We ran r2SCAN on Cr9C7N2 (space group P-6m2) and found that its atomic volume is 8.1 Å^3/atom.
When AgIn5Se8 (space group P-42m) is calculated with r2SCAN+rVV10, the magnetic moment is 0.00 μB per atom.
We ran HSE06 on Zr8Ta3SbO26 (space group C2) and found that its calculated min. direct gap is 4.32 eV.
When GeTe2S8O18F6 (space group P-1) is calculated with HSE06+D3, the formation energy is -1.31 eV/atom.
We ran HSE06+D3 on Sb8Se3S9 (space group P-1) (remark: without LO-TO splitting) and found that its top zone-centre optical mode is 343 cm⁻¹.
When WAs2Te2 (space group P3m1) (start: r²SCAN) is calculated with GW (G0W0@r2SCAN), the calculated band gap is 1.07 eV.
We ran r2SCAN on KLuMg4S6 (space group R-3m) (temperature: 300) and found that its lattice thermal conductivity κL in the c direction at room temperature from the phonon BTE with the r2SCAN functional is 2.13 W/(m K).
We ran r2SCAN on luzonite-type In0.25Ga0.75P and found that its incompressibility is 82 GPa.
When Sc3CdO (space group Pm-3m) is calculated with r2SCAN, the formation energy is -1.52 eV/atom.
When NbVO4 (space group I4_1md) is calculated with Meep, on r2SCAN+U with the gap of HSE06, the wire-grid PER at 193 nm is 37.8 dB and the 193 nm transmittance as a wire-grid polarizer is 25 %.
We ran r2SCAN on Fe8Al (space group I4/mmm) and found that its magnetic moment is 2.29 μB per atom.
When Cu5AgBe3Al (space group P4mm) is calculated with r2SCAN, the rigidity modulus is 72 GPa and the E is 186 GPa.
We ran r2SCANh on Li3MgGeP3 (space group Cc) and found that its calculated band gap is 2.02 eV.
When NaMgBr3 (space group Pnma) (temperature: 300) is calculated with Boltzmann equation in r2SCAN, the average relative linewidth ⟨Γ/ω⟩ at room temperature from the r2SCAN phonon Boltzmann equation is 8.80 %.
When the DyMg2S3 (10-13) surface (space group P-3m1) is calculated with r2SCAN+rVV10, the surface energy σ is 0.86 J m-2.
We ran HSE06 on FeAl3N4 (space group P-43m) and found that its calculated min. direct gap is 3.00 eV.
When hafnium silicate (space group I4_1/amd) (temperature: 300) is calculated with Boltzmann equation in r2SCAN, the avg. lattice thermal conductivity (LTC) at room temperature with the r2SCAN meta-GGA is 20.3 W/(m K), the lattice contribution to the thermal conductivity along the least conducting axis at room temperature, calculated by solving the BTE with the r²SCAN functional is 19.35 W/(m K), the max-to-min anisotropy ratio of the phonon thermal conductivity at room temperature from r²SCAN BTE calculations is 1.15, the average relative linewidth ⟨Γ/ω⟩ at room temperature from the r2SCAN phonon Boltzmann equation is 1.00 % and the fraction of the phonon thermal conductivity carried by interband tunneling at room temperature (r2SCAN BTE) is 1.59 %. When it is measured, the thermal conductivity is 11 W/(m K) (polycrystal, 295 K).
We ran r2SCAN+rVV10 on InGe2P (space group Cm) and found that its incompressibility is 62 GPa.
We ran HSE06 on BeCN2 (space group Cmc2_1) and found that its calculated band gap is 2.04 eV.
We ran r2SCAN on WRh2 (space group Cmcm) and found that its rigidity modulus is 149 GPa and its E is 385 GPa.
When Ba2TiNbO6 (space group Fm-3m) is calculated with r2SCAN+rVV10, from the Fermi surface, the average plasma frequency ωp is 3.48 eV.
When ordered PdSe0.5S1.5 (space group P2_1) is calculated with r2SCAN, the magnetic moment is 0.00 μB per atom.
When Al2S3 (space group Cmc21) is calculated with r2SCAN+rVV10, the D_calc is 2.30 g/cc and the E_coh per atom is 4.58 eV/atom. As measured, Al2S3 (P61) has a cohesive energy of 4.59 eV per atom (heats of formation). As measured, Al2S3 (wurtzite) has a density of 2.55 g/cm³.
When Sc5Zr4TiCo5Ni5As10 (space group R3m) is calculated with r2SCAN, the D_calc is 6.80 g/cc, the energy above the lowest-energy combination of other phases is 65 meV/atom and the E_coh per atom is 5.05 eV/atom.